Task: estimate the PBE+D3(BJ) result for Ga2TeSe (P-6m2) (+0.8% uniaxial strain along [1-100]).
Answer: a 3.955 Å, length of lattice vector c 16.24 Å, calculated density 5.249 g/cm^3, mean nearest-neighbor separation 2.513 Å, minimum first-shell coordination distance d_min of Te 2.642 Å and largest Te–ligand distance in the first coordination shell 2.646 Å

Q: What does PET-OMat-S (machine-learned potential) give for orthorhombic CoAg3 intermetallic (#25)?
A: The arithmetic mean of the Voigt and Reuss shear moduli is 32.94 GPa, the VRH-averaged elastic modulus E is 89.10 GPa, the Hill-averaged Poisson ratio is 0.352, the polycrystalline longitudinal sound velocity is 3.846 km/s, the transverse elastic wave velocity in the polycrystal is 1.836 km/s and the Debye temperature from elastic constants is 242.7 K.

Task: estimate the DFT (PBE) result for tetragonal neodymium nickel oxide (Nd2NiO4) (#139) (pressure: 9 GPa) (remark: not the ground state).
Answer: maximum site-projected spin moment 2.953 Bohr magnetons
In the lab, Nd2NiO4 (P42/ncm) shows an ordered moment of 3.2 μB (for Nd, at 1.5 K, by neutron diffraction, on a polycrystal).

Task: estimate the PET-OMAD-S (machine-learned potential) result for Nb5C2N3 (Immm).
Answer: frequency of the lowest Γ-point optical mode (negative values denote imaginary frequencies) 73.83 cm-1

Task: estimate the DFT (PBE) result for trigonal Si3Ge2Sn (#156).
Answer: N(E) within ~0.2 eV of EF 0.072 states/eV per atom

Q: What does revPBE give for HfTiSi4 (Amm2) (-0.75% uniaxial strain along [100])?
A: The N(E) within ~0.2 eV of EF is 0.245 states/eV per atom, the energy difference ΔE with respect to the unstrained lattice is 0.687 meV atom⁻¹ and the longitudinal stress in uniaxial tension (+) or compression (−) is -1.755 GPa.

Q: What does DFT (r2SCAN) give for orthorhombic silver iron chromium fluoride (Ag2FeCrF7) (#74)?
A: The net spin moment is 0.64 μB per atom.

Q: What does PET-OMat-S (machine-learned potential) give for orthorhombic cadmium chloride (CdCl2) (#60)?
A: The mean atomic volume is 25.6 Å³/atom.
Experimentally, CdCl2 (R-3m) has a volume of 24.94 Å³/atom (diffraction).

Task: estimate the DFT (PBE) result for tetragonal barium ruthenium oxide (Ba3Ru2O7) (#139) (lattice parameters set to Sr3Ru2O7 values).
Answer: N(E) within ~0.4 eV of EF 0.444 states/eV per atom, spin polarization near EF -19.41 % and maximum site-projected spin moment 0.925 Bohr magnetons

Task: estimate the PBEsol+D3(BJ) result for a sheet of InGaTe2 (remark: doubtful).
Answer: electron affinity (EA) 3.64 eV

Q: What does hybrid DFT (HSE06) give for tetragonal GeO2?
A: The calculated minimum direct band gap is 3.067 eV.
In the lab, it shows a band gap of 4.68 eV (rutile, 10 K, optical absorption).

Q: What does PBE+U give for tetragonal vanadium fluoride (VF2) (#136) (-0.5% isotropic strain within the (001) plane)?
A: The net spin moment is 1.00 μB per atom.